L12 Rh$_{3}$Nb / r²SCAN+SOC / volume per atom 14.5 Å³ per atom [lab value: volume 14.34 Å³/atom (diffraction)]
FeIr2 [P-3m1] / optB86b-vdW / volume per atom 13.5 Å³ per atom